DFT results

Formula & Symmetry & System & experiment & Method & Average volume per atom [Å³ per atom] \\
\hline
orthorhombic TaGe2 & Pnma, No. 62 & uniaxial strain ε = +1.5% along [100] & unstrained TaGe2 (P6222): volume 15.79 Å³/atom (diffraction) & r²SCAN & 17.0 \\
monoclinic AgZnBi & C2/m, No. 12 & - & - & HSE06 & 22.9 \\